Computed values

## PbRb2O3 (space group Cmcm, No. 63)
LAK results
electron band mass: 0.47 m_e

## Sr2CuO2I2, sheet
PBE+D3(BJ) results
remark: doubtful
D(E) averaged from about 0.2 eV below to about 0.2 eV above EF: 0.137 states/eV per atom

## Co3Hf3Ge2Si (space group P-6, No. 174)
SevenNet-l3i5 (machine-learned potential) results
polycrystalline shear modulus in the Voigt-Reuss-Hill approximation: 57.41 GPa
E_VRH: 154.4 GPa
elastic modulus C11: 225.1 GPa
elastic modulus C12: 119.0 GPa
elastic modulus C13: 143.1 GPa
elastic modulus C33: 232.6 GPa

## PbTiBa2O6 (space group P4/mmm, No. 123), at 8 GPa
PBEsol results
V/N: 13.5 A^3/atom

## antifluorite sodium sulphide, +0.8% biaxial strain in the (001) plane
LDA results
theoretical energy gap: 2.17 eV

## GeSiO4 (space group C222_1, No. 20), -1% biaxial strain in the (010) plane
HSE06+D3(BJ) results
theoretical energy gap: 6.31 eV

## AgRbCs2F6 (space group Fm-3m, No. 225)
PBE+D4 results
D(E) averaged from about 0.2 eV below to about 0.2 eV above EF: 1.007 states/eV per atom

## Cu2Ni (space group I4/mmm, No. 139), -0.8% biaxial strain in the (001) plane
MEAM (force field) results
V/N: 11.4 A^3/atom

## chromium(VI) oxide (space group Ama2, No. 40), -1.2% biaxial strain in the (001) plane
r2SCAN+rVV10 results
remark: doubtful
direction-averaged hole mass mh (harmonic mean): 2.295 m_e

## HfZrSe4 (space group P-3m1), +1.2% shear strain between [1-100] and [11-20]
PBE+D3(BJ) results
lowest zone-center optical phonon frequency (negative if imaginary): 26.61 cm^-1

## lanthanum scandate (space group P3m1, No. 156)
RPBE results
direction-averaged hole mass mh (harmonic mean): 1.911 m_e

## rhombohedral iron trifluoride, -1.5% biaxial strain in the (0001) plane
PBE results
maximum phonon frequency at Γ (simulation cell): 561.5 cm^-1
maximum site-projected spin moment: 3.816 μB
E_strain: 0.531 meV/atom
average of the two in-plane principal stresses (tension taken as positive): -0.393 GPa
experimental value: unstrained FeF3 (rhombohedral, R-3c): ordered moment = 4.45 μB (for Fe, neutron diffraction)

## MoW2S6, 2D sheet, +1.2% uniaxial strain along a shortest lattice vector
PET-OMat-S (machine-learned potential) results
E_strain: 1.617 meV/atom
uniaxial stress (tension positive): 1.429 N/m

## lithium barium fluoride (space group Pm-3m, No. 221), +1.5% shear strain between [110] and [001]
optB88-vdW results
remark: without LO-TO splitting
maximum zone-center phonon frequency (no LO-TO splitting): 374 cm^-1

## SnSiC2 (space group P-4m2, No. 115)
GW (G₀W₀@PBE) results
theoretical energy gap: 1.75 eV

## Co6TiGe3Si3 (space group P3m1, No. 156), -1% biaxial strain in the (0001) plane
PBE results
out-of-plane strain ε⊥ for the (0001) orientation: 0.576 %

## zinc metastannate (space group R32, No. 155)
MACE-MPA-0 (machine-learned potential) results
lowest zone-center optical phonon frequency (negative if imaginary): 85.38 cm^-1

## ScMgKN2 (space group P-4m2, No. 115), at 3 GPa
PBE results
direction-averaged hole mass mh (harmonic mean): 1.696 m_e

## Sn3VS8 (space group P2/m, No. 10), +0.75% uniaxial strain along [100]
PBE+D3(BJ) results
theoretical energy gap: 0.00 eV

## h-boron nitride
GW (G₀W₀@PBEsol) results
theoretical energy gap: 5.09 eV
experimental value: optical gap = 5.9 eV (hexagonal (hBN), electron energy loss spectroscopy)

## sodium disilicate (space group Ccc2, No. 37)
PBE results
V/N: 14.2 A^3/atom
experimental value: Na2Si2O5 (P21/c): volume = 12.80 Å³/atom (diffraction)

## stannic oxide (space group P6_222, No. 180)
rigid-ion Morse (force field) results
E − E(Fddd): -12.22 meV/atom

## AlBNP (space group P-6m2), +3% uniaxial strain along [11-20], other dimensions held
PBE+D3(BJ) results
E_strain: 16.62 meV/atom
uniaxial stress (+ tensile, − compressive): 12.29 GPa

## copper gallium oxide (space group P3m1, No. 156)
PBE results
E_f: -1.01 eV/atom